With r2SCAN+D4, we obtain for In4AlSb3P2 [Cm] (under biaxial strain of -0.5% in the (001) plane) a calculated smallest valence-to-conduction band gap at the same k-point of 0.485 eV.
With HSE06+D3, we obtain for CaAgSCl [R-3m] a calculated smallest valence-to-conduction band gap at the same k-point of 2.948 eV.
Calculations on CsK2Br3 [Immm] with HSE06 hybrid DFT yield a calculated smallest valence-to-conduction band gap at the same k-point of 5.505 eV.
When unstrained SiO2 (P42/mnm) is measured, the optical gap is 8.75 eV (single crystal, 290 K, optical absorption threshold). Calculations on SiO2 [P21/c] (under biaxial strain of -0.8% in the (001) plane) with HSE06 hybrid DFT yield a calculated smallest valence-to-conduction band gap at the same k-point of 7.592 eV.